C12H8IN3 (P-1): theory against experiment

### Volume
| source | value | notes |
|---|---|---|
| r²SCAN+rVV10 | 10.94 Å³/atom | calculated |
| measured | 11.20 Å³/atom | 123 K, diffraction |